Stillinger-Weber (force field) run on Cd2SeTe (space group P-4m2) finished: average volume per atom = 30.7 Å³ per atom
PET-OMat-S (machine-learned potential) run on RuTiS4 (space group Cmmm) finished: formation enthalpy = -0.66 eV atom⁻¹
PBE0 run on Hf3SnO8 (space group Amm2) finished: calculated lowest direct bandgap = 5.426 eV
RPBE+U run on KEuPd5Cu5 (space group Cmm2), (001) plane strained biaxially by +0.75% finished: calculated energy band gap = 0.00 eV
PBE run on Au3Cu3Sn2 (space group Pm) finished: unit cell dimension a = 5.825 Å, cell length b = 4.506 Å, unit-cell edge length c = 5.825 Å, theoretical density = 12.11 g/cc, average nearest-neighbour interatomic distance = 2.724 Å, lattice parameter β (conventional cell) = 114.0 degrees
PBEsol run on CsCl-type CuZr finished: theoretical density = 7.659 g/cc, average nearest-neighbour interatomic distance = 2.793 Å, unit cell dimension a = 3.225 Å, shortest Cu nearest-neighbor distance = 2.793 Å [experiment: a = 3.262 Å (CsCl type); CuZr (amorphous, metallic glass): density = 7.33 g/cm³]
PBEsol run on 51R-SiC (space group R3m) finished: calculated lowest direct bandgap = 2.989 eV [experiment: SiC (3C, F-43m): smallest direct gap = 5.8 eV (X5v-X1c critical point transition, assigned with band calculation, reflectivity)]
PET-OMAD-S (machine-learned potential) run on AgSn2 (space group Fm-3m) finished: average volume per atom = 24.8 Å³ per atom
MACE-MPA-0 (machine-learned potential) run on LiAg2Al (space group P4/mmm), (001) plane strained biaxially by +1.5% finished: average volume per atom = 16.3 Å³ per atom [experiment: unstrained LiAg2Al (Fm-3m): volume = 15.74 Å³/atom (diffraction)]
PBE run on ScPb2SbS6 (space group Fm-3m) finished: calculated energy band gap = 0.00 eV
PBE+D3(BJ) run on TaNbW2S4Se4 (space group P-6m2), (0001) plane strained biaxially by -0.8% finished: average volume per atom = 19.0 Å³ per atom
PBEsol run on Hf5Co4Ni (space group P4/mmm), +3% (001) biaxial strain, out-of-plane dimension fixed finished: net magnetization = 0.24 Bohr magnetons per atom
PBEsol run on Sn2PbSiO8 (space group I-4m2) finished: formation enthalpy = -1.57 eV atom⁻¹
MS2 run on Mo2SSe3 (space group P3m1), (0001) plane strained biaxially by -1.5% finished: calculated energy band gap = 0.80 eV
r²SCAN run on BiTeI, free-standing 2D crystal finished: CBM effective mass = 0.21 m_e
PBE0 run on wurtzite BAs finished: calculated energy band gap = 2.49 eV [experiment: BAs (zincblende, F-43m): band gap = 1.82 eV]